Formula, Symmetry, measured, Functional, Result
MgPtSi, #62, -, r2SCAN meta-GGA, shear modulus of elasticity 36.5 GPa; Young's modulus 100 GPa; transverse contraction ratio 0.37; mass density 8.57 g/cm^3; bulk modulus under hydrostatic loading 127 GPa; Ranganathan–Ostoja-Starzewski anisotropy index 1.5
Hg2Zn2OF6, Fd-3m, -, r2SCAN shifted to the HSE06 gap, optical absorption coefficient for vertical transitions at a wavelength of 589 nm 0.00 per μm; ideal solar cell efficiency for a 0.5 μm thick absorber with direct absorption only 0.3 %
CaLa, #59, -, r2SCAN meta-GGA, Ca 3d contribution to N(E_F) in states per eV per Ca atom 0.37; La 5d contribution to N(E_F) in states per eV per La atom 0.98; La 4f contribution to N(E_F) in states per eV per La atom 0.074
Ba3Cd2Sb4, #12, -, r2SCAN+rVV10, C44 29.6 GPa; C55 25.0 GPa; C66 19.5 GPa; C15 5.4 GPa; C25 0.2 GPa; C35 3.2 GPa
NdCoAsO, #129, "bulk modulus 111.2 GPa (powder, 300 K, synchrotron XRD in a diamond anvil cell to 23.6 GPa)", r2SCAN meta-GGA, shear modulus of elasticity 54.1 GPa; Young's modulus 138 GPa; transverse contraction ratio 0.28; mass density 7.38 g/cm^3; bulk modulus under hydrostatic loading 101 GPa; Ranganathan–Ostoja-Starzewski anisotropy index 0.46
MnNiPdAl, #216, -, r2SCAN + spin-orbit coupling, orbital magnetic moment of manganese with spins along the a axis 0.009 μ_B; orbital magnetic moment of nickel with spins along the a axis 0.031 μ_B; orbital magnetic moment of palladium with spins along the a axis 0.013 μ_B
Pd8InGa2, Immm, -, r2SCAN meta-GGA, ε′(633 nm) -6.5; Im(ε) at 633 nm 22
In4AsSe3, #139, -, r2SCAN+rVV10, compression modulus 66 GPa
SrMg2Cu, #63, -, r2SCAN meta-GGA, λ at the reflectance dip 650 nm; minimum reflectance of the dip 54 %
Rb2LiPS4, #2, -, r2SCAN+rVV10, m_e* along b 0.58 mₑ; effective electron mass at 4° to the [10−1] direction 5.4 mₑ; effective electron mass at 28° to the [1−11] direction 7.7 mₑ
C16H12Cl4N2O2, #15, -, r2SCAN meta-GGA, non-SOC r2SCAN band gap 1.82 eV
chromatite (calcium chromate(VI)), -, -, GW (G₀W₀@r2SCAN), computed direct band gap 4.74 eV; quasiparticle residue at the top of the valence band 0.74; Z factor at the conduction band edge 0.75